First-principles data

YTlO<sub>3</sub> (R32), on the lattice of YInO3 by DFT-r2SCAN => wavenumber of the lowest-lying optical phonon at the Brillouin zone centre (negative if imaginary) 112.6 cm-1
WNbTe4, sheet by rSCAN => vacuum work function 5.05 eV
Ag (silver) by optB88-vdW => avg. Fermi velocity v<sub>F</sub> 14.07 10⁵ m/s, G<sub>H</sub> 25.80 GPa, E<sub>Hill</sub> 70.56 GPa, c<sub>11</sub> 107.2 GPa, c<sub>12</sub> 79.65 GPa, c<sub>44</sub> 39.25 GPa; vs experiment: shear modulus 30.3 GPa (293 K, isotropic aggregate), Young's modulus 76 GPa (fcc), C11 124 GPa (A1, single crystal, 298 K, adiabatic), C12 90 GPa (fcc, single crystal), C44 46.12 GPa (300 K, adiabatic)
ZrVIrSi2 (I-4m2) by DFT-PBEsol => DOS near E<sub>F</sub> (about ±0.2 eV) 0.659 states/eV per atom, DOS spin polarization near E<sub>F</sub> 39.70 %, maximum spin magnetic moment on a single atom 1.619 Bohr magnetons
B2 YZn by DFT-PBE => lattice parameter a 3.580 Å, calculated density 5.585 g/cm3, nearest-neighbor distance averaged over all atoms 3.100 Å; vs experiment: a = 3.577 Å (CsCl type, 298 K)
CsCuO2 (Cmcm), +1.5% biaxial strain in the (001) plane, other dimensions held by DFT-PBEsol (remark: doubtful) => ε(0) 7.7
Ti<sub>3</sub>NbSi<sub>4</sub> (Pmmm) by PET-OMAD-S (machine-learned potential) => B<sub>0</sub> 139 GPa
Ge2ZrTiO6 (R3m) by SevenNet-0 (machine-learned potential) => c<sub>44</sub> 18.86 GPa, Poisson's ratio (Hill) 0.360, longitudinal sound velocity v<sub>l</sub> (polycrystalline) 5.283 km s⁻¹, v<sub>t</sub> (polycrystal) 2.470 km s⁻¹, Θ<sub>D</sub> (elastic) 344.9 K
SnGe<sub>3</sub>Se<sub>4</sub> (Pm), on the lattice of SnGe3S4 by rev-vdW-DF2 => nearest-neighbor distance averaged over all atoms 2.581 Å, mean bond length between the Se site and its 3 nearest neighbours 2.620 Å
CaSn (Cmcm) by DFT-PBEsol => calculated density 4.490 g/cm3, nearest-neighbor distance averaged over all atoms 3.063 Å, lattice parameter a 4.734 Å, unit-cell edge length b 11.46 Å, c lattice constant 4.329 Å, mean bond length between the Sn site and its 2 nearest neighbours 2.913 Å; vs experiment: a = 4.81, b = 11.54, c = 4.35 Å (base-centered orthorhombic Cmcm, single crystal, single-crystal X-ray diffraction, on the paper's own axes)
Fe<sub>2</sub>Pt<sub>3</sub>Ni<sub>3</sub> (C2/m), +2% biaxial strain in the (001) plane, other dimensions held by DFT-PBE => magnetic moment 1.08 Bohr magnetons per atom
Ge<sub>3</sub>Si<sub>3</sub>N<sub>8</sub> (Imm2), +1.5% shear strain between [001] and [010] by DFT-PBE => directionally averaged hole effective mass (harmonic mean) 0.765 mₑ, elastic strain energy 1.701 meV per atom, τ 3.903 GPa